1. ScAgSe2 [R3m], +3% uniaxial strain along [0001], other dimensions held: N12-SX computed minimum direct energy gap 2.146 eV
2. LaMgAg2In2 [P-3m1]: r2SCAN+SOC density of electronic states g(E) within roughly 0.2 eV on either side of the Fermi level 0.563 states/eV per atom
3. BaAuGaGe2 [I-4m2]: HSEsol computed energy gap 0.0 eV
4. Ba2FeTaO6 [Fm-3m]: LDA+U (remark: not the ground state) total magnetic moment per atom 0.5 μB per atom
5. Ta2MoWN4 [Amm2]: r2SCAN average distance from Ta to its 6 nearest neighbors 2.202 Å
6. Nb3Mo3Ge2Si [P-62m]: HSE12s computed energy gap 0.0 eV
7. AgTi4 [I4/mmm], +4.5% shear strain between [100] and [001]: HISS (remark: without LO-TO splitting) top zone-centre optical mode 283 1/cm
8. CaInAuAl [Cmc21]: optB88-vdW computed energy gap 0.0 eV
9. HgZn2SeTe2 [Imm2]: Stillinger-Weber (force field) Voigt–Reuss–Hill shear modulus 20.18 GPa, Young's modulus (Voigt–Reuss–Hill average) 53.85 GPa, Voigt-Reuss-Hill Poisson ratio ν_VRH 0.334, isotropic aggregate V_P 3.518 km s⁻¹, v_t (polycrystal) 1.756 km s⁻¹, elastic Debye temperature θ_D 192.8 K
10. AlB3N3As [R3m]: BEEF-vdW heat of formation -0.4 eV/atom
11. Tb2O2S [P-3m1]: r2SCAN+SOC total magnetic moment per atom 2.4 μB per atom
12. Ca2CuO3 [Immm], -3% uniaxial strain along [100], other dimensions held: PBEsol (remark: without LO-TO splitting) top zone-centre optical mode 655 1/cm [experiment: unstrained Ca2CuO3 (Immm): highest zone-centre phonon = 670 cm⁻¹ (powder, FTIR transmission)]
13. Pd4Zn2GaSn [P4/mmm]: PET-OMAD-S (machine-learned potential) atomic volume 15 A^3/atom
14. CsCl-type RhIn [Pm-3m]: BEEF-vdW computed energy gap 0.0 eV
15. FrK4Br5 [Immm]: r2SCAN longest Fr–neighbour distance in the first coordination sphere 3.638 Å
16. half-Heusler TiRhSb: PET-OMat-S (machine-learned potential) Voigt–Reuss–Hill shear modulus 49.94 GPa, Young's modulus (Voigt–Reuss–Hill average) 134.7 GPa, C11 206.4 GPa, C12 119.8 GPa, C44 54.91 GPa, Voigt-Reuss-Hill Poisson ratio ν_VRH 0.349
17. Sn2AsSe [R-3m], on the lattice of Sn2AsTe: PBEsol density of electronic states g(E) within roughly 0.2 eV on either side of the Fermi level 0.621 states/eV per atom
18. Mo2RhAl [P4/mmm]: vdW-DF2 atomic volume 16 A^3/atom
19. Cs4AuBr3 [Cmmm]: PBEsol heat of formation -1.5 eV/atom
20. Zr8In [I4/mmm]: LDA density of electronic states g(E) within roughly 0.2 eV on either side of the Fermi level 1.162 states/eV per atom
21. CoPtCu10 [C2/m], at 1.5 GPa: EAM (force field) lowest q = 0 optical phonon frequency ν_opt (minus sign if imaginary) 89.47 1/cm
22. ordered AlAs0.25Sb0.75 [Amm2], at 1 GPa: TASK computed energy gap 1.6 eV
23. MgZnIn2F6 [Fm-3m]: r2SCAN hole conductivity effective mass (directional harmonic mean) 1.458 m0
24. ordered SiTe0.5S1.5 [Cm]: LDA (remark: doubtful: the cell and its end members may not have kept one structure) ΔH_mix relative to SiS2 (Ibam) and SiTe2 (Ibam) 28.12 meV atom⁻¹
25. Ca2TlIO6 [R3]: LAK (remark: doubtful: it includes the strain energy of another functional's geometry) heat of formation -1.8 eV/atom
26. PbFe2I6 [C2/m]: r2SCAN+rVV10 ρ_calc 5.588 g cm⁻³, mean nearest-neighbour (NN) spacing 2.858 Å, a 17.75 Å, cell length b 4.205 Å, cell parameter along the c axis 8.807 Å, lattice angle β of the conventional cell 102.5 deg
27. Cs2H4AsP [Imm2]: r2SCAN+D3(BJ) computed energy gap 1.8 eV
28. RuCoPbO6 [P312]: HSEsol (remark: doubtful) atomic volume 11 A^3/atom
29. HfTiMoPd [F-43m]: HSE06 lowest q = 0 optical phonon frequency ν_opt (minus sign if imaginary) 158.0 1/cm
30. Au3Ag2In [P-6m2]: LDA density of electronic states g(E) within roughly 0.2 eV on either side of the Fermi level 0.285 states/eV per atom
31. LaNi2SbAs [Cmcm]: PBEsol (remark: without LO-TO splitting) top zone-centre optical mode 265 1/cm
32. Zr6PtBiSb [P-6]: rev-vdW-DF2 (remark: doubtful: it includes the strain energy of another functional's geometry) ΔH_mix relative to Zr6PtSb2 (P-62m) and Zr6PtBi2 (P-62m) -0.897 meV atom⁻¹